Calculated properties

crystal & space group & system & observed & theory & volume [Å³/atom] \\
\hline
magnesium monoxide & #225 & +3.6% biaxial strain parallel to (110) & unstrained MgO (Fm-3m): volume = 9.34 Å³/atom (diffraction) & PBEsol & 10 \\
Al$_{2}$AsSb & #156 & - & - & PET-OMAD-S (machine-learned potential) & 26 \\
SrLuCuS$_{3}$ & #63 & - & volume = 21.15 Å³/atom (298 K, diffraction) & HSE06 & 21 \\
half-Heusler ZrRhSb & - & - & - & r2SCAN & 21 \\
NaSrAlF$_{6}$ & #149 & - & NaSrAlF6 (Pna21): volume = 12.72 Å³/atom (diffraction) & LDA & 13 \\
ZrS3 & P21/m & +1% uniaxial strain along [100] & - & r2SCAN+D3(BJ) & 21 \\
MgHg$_{2}$Zn$_{5}$S$_{8}$ & #156 & - & - & PBEsol & 21 \\
caesium silver bismuth bromide & #225 & at 4 GPa & - & MACE-MPA-0 (machine-learned potential) & 33 \\
β-gallium sesquiselenide & #9 & +4.5% biaxial strain parallel to (010) & unstrained Ga2Se3 (Cc): volume = 24.56 Å³/atom (diffraction) & LDA & 25 \\
γ-molybdenum monocarbide & - & +2% biaxial strain parallel to (10-10) & - & r2SCAN & 11 \\
orthorhombic caesium lead bromide & #62 & uniaxial [010] strain of +1.6% & unstrained CsPbBr3 (Pnma): volume = 39.66 Å³/atom (293 K, diffraction) & PBEsol & 37 \\
bct elemental silicon & #139 & at 6 GPa & Si (Fd-3m) at ambient pressure: volume = 20.02 Å³/atom (300 K, diffraction) & Tersoff (force field) & 20 \\
FrLuSe$_{2}$ & #166 & - & - & PBEsol & 31 \\
Hf$_{2}$GeN$_{4}$ & #122 & - & - & HSE06 & 13 \\
tantalum(III) nitride & #221 & - & TaN (P6/mmm): volume = 11.28 Å³/atom (diffraction) & LDA & 12 \\
TiFeO$_{3}$ & #38 & - & TiFeO3 (R-3): volume = 10.53 Å³/atom (diffraction) & HSE06 & 12 \\
CaClBr & #11 & - & - & r2SCAN & 28 \\
rhombohedral RbK2LaCl6 & R3, no. 146 & +1.5% [0001] uniaxial strain & - & PET-MAD-S 1.6 (machine-learned potential) & 36 \\
BaMg$_{6}$In$_{2}$ & #123 & - & - & r2SCAN & 27 \\
TaNbPt$_{2}$ & #12 & - & - & r2SCAN & 16 \\
CdSnS2 & C2/m & +2.4% biaxial strain in the (001) plane & - & r2SCAN & 23 \\
SrCa$_{3}$Ag & #221 & - & - & r2SCAN+rVV10 & 41 \\
LaHBrI & R3m & - & - & LDA & 26 \\
In$_{2}$Ga$_{2}$BAs$_{5}$ & #119 & uniaxial [110] strain of +3% & - & PET-OMAD-S (machine-learned potential) & 23 \\